We ran r2SCANh on Zn3Si2As6H4 (space group I212121) and found that its theoretical smallest valence-to-conduction band separation at the same k-point is 2.36 eV, its theoretical band gap with SOC is 2.19 eV, its mass density is 4.21 g/cm³ and its signed distance to the hull of all other phases (positive above) is 52 meV/atom. We ran HSE on α-tin(II) selenide and found that its theoretical smallest valence-to-conduction band separation at the same k-point is 1.52 eV and its theoretical band gap with SOC is 1.16 eV. When SnSe (Pnma) is measured, the smallest direct gap is 1.2 eV (orthorhombic, 300 K) and the band gap is 0.8 eV (orthorhombic layered (GeS type), single crystal, 300 K, optical reflectance). We ran r2SCAN+U on Ho13Cr5Sb6O42 (space group P-1) (remark: 4f levels left out) and found that its theoretical smallest valence-to-conduction band separation at the same k-point is 2.85 eV. We ran HSE on titanium oxynitrate (space group P21/m) and found that its theoretical smallest valence-to-conduction band separation at the same k-point is 4.18 eV. We ran HSE on In2GaAlSiTe4 (space group P1) and found that its theoretical smallest valence-to-conduction band separation at the same k-point is 1.98 eV. When lead lutetium oxide (Pb4Lu2O7) (space group P21) is calculated with HSE, the theoretical smallest valence-to-conduction band separation at the same k-point is 3.10 eV and the theoretical band gap with SOC is 3.02 eV. We ran HSE on Ca2AlVO6 (space group P21/c) and found that its theoretical smallest valence-to-conduction band separation at the same k-point is 3.05 eV. We ran HSE on SrMnSbO6 (space group P312) and found that its theoretical smallest valence-to-conduction band separation at the same k-point is 0.97 eV. We ran HSE on MgSnAsP (space group Cc) and found that its theoretical smallest valence-to-conduction band separation at the same k-point is 1.64 eV. When K10Zn4Ge4SeS16 (space group R3m) is calculated with HSE, the theoretical smallest valence-to-conduction band separation at the same k-point is 3.20 eV and the mass density is 2.65 g/cm³. We ran HSE06+D3 on SnONH (space group R3m) and found that its theoretical smallest valence-to-conduction band separation at the same k-point is 3.58 eV, its mass density is 5.64 g/cm³ and its signed distance to the hull of all other phases (positive above) is 78 meV/atom. When NaVMoO6 (space group P1) is calculated with HSE, the theoretical smallest valence-to-conduction band separation at the same k-point is 3.23 eV. When strontium tin phosphide (SrSn2P2) (space group R-3m) is calculated with HSE, the theoretical smallest valence-to-conduction band separation at the same k-point is 0.21 eV. When Gd3O3N (space group P-31m) is calculated with HSE, the theoretical smallest valence-to-conduction band separation at the same k-point is 1.87 eV. When fergusonite yttrium orthoniobate (space group C2/c) is calculated with HSE, the theoretical smallest valence-to-conduction band separation at the same k-point is 5.38 eV and the theoretical band gap with SOC is 5.24 eV. Experiment gives YNbO4 (C2/c) a band gap of 4.55 eV (monoclinic fergusonite, powder, UV-vis diffuse reflectance). We ran HSE on KNaLiP7 (space group P-1) and found that its theoretical smallest valence-to-conduction band separation at the same k-point is 2.73 eV. When YSeS (space group P21/c) is calculated with HSE, the theoretical smallest valence-to-conduction band separation at the same k-point is 1.75 eV. We ran HSE on Cs2(NO3)(N3) (space group R3m) and found that its theoretical smallest valence-to-conduction band separation at the same k-point is 4.39 eV and its theoretical band gap with SOC is 4.31 eV. We ran HSE on Li2Mn(CO3)F2 (space group Pbam) and found that its theoretical smallest valence-to-conduction band separation at the same k-point is 5.76 eV. When ZnIn2SnP4 (space group I-42m) is calculated with r²SCAN, the theoretical smallest valence-to-conduction band separation at the same k-point is 1.07 eV. We ran r2SCAN0 on cesium lead fluoride (Cs2PbF6) (space group P-3m1) and found that its theoretical smallest valence-to-conduction band separation at the same k-point is 7.28 eV, its mass density is 5.51 g/cm³ and its signed distance to the hull of all other phases (positive above) is -66 meV/atom. When MgSb2Te4 (space group R-3m) is calculated with HSE, the theoretical smallest valence-to-conduction band separation at the same k-point is 0.77 eV. We ran HSE on Hf4Zr6Rh9AuPb2Bi8 (space group P-4) and found that its theoretical smallest valence-to-conduction band separation at the same k-point is 1.19 eV. We ran HSE on thallium lanthanum silver telluride (Tl2LaAgTe3) (space group Cmcm) and found that its theoretical smallest valence-to-conduction band separation at the same k-point is 1.36 eV. When ordered Ga0.75Al1.25O3 (space group Cm) is calculated with HSE, the theoretical smallest valence-to-conduction band separation at the same k-point is 5.40 eV, the theoretical band gap with SOC is 5.39 eV, the mass density is 4.58 g/cm³ and the signed distance to the hull of all other phases (positive above) is 8 meV/atom. When copper magnesium telluride (Cu2MgTe2) (space group P-3m1) is calculated with HSE06+D3, the theoretical smallest valence-to-conduction band separation at the same k-point is 1.99 eV and the mass density is 6.55 g/cm³. We ran HSE on GeTe3O8 (space group Ia-3) and found that its theoretical smallest valence-to-conduction band separation at the same k-point is 4.76 eV. When platinum diiodide (space group R-3) is calculated with HSE, the theoretical smallest valence-to-conduction band separation at the same k-point is 2.06 eV. When IrSbS3 (space group Pnma) is calculated with HSE06+D3, the theoretical smallest valence-to-conduction band separation at the same k-point is 1.75 eV, the theoretical band gap with SOC is 0.99 eV, the mass density is 7.34 g/cm³ and the signed distance to the hull of all other phases (positive above) is 9 meV/atom. We ran HSE on γ′-gallium(II) selenide and found that its theoretical smallest valence-to-conduction band separation at the same k-point is 1.70 eV and its theoretical band gap with SOC is 1.67 eV. When GaSe (phase not stated) is measured, the smallest direct gap is 2.0 eV (single crystal, 298 K, E0 reflection peak at zone centre, same for both polarizations) and the band gap is 2.0 eV. We ran HSE06+D3 on RbAgCdTe2 (space group Cccm) and found that its theoretical smallest valence-to-conduction band separation at the same k-point is 1.96 eV, its theoretical band gap with SOC is 1.73 eV, its mass density is 6.18 g/cm³ and its signed distance to the hull of all other phases (positive above) is 6 meV/atom. We ran HSE on NaAgGaAlO4 (space group P2/m) and found that its theoretical smallest valence-to-conduction band separation at the same k-point is 3.31 eV.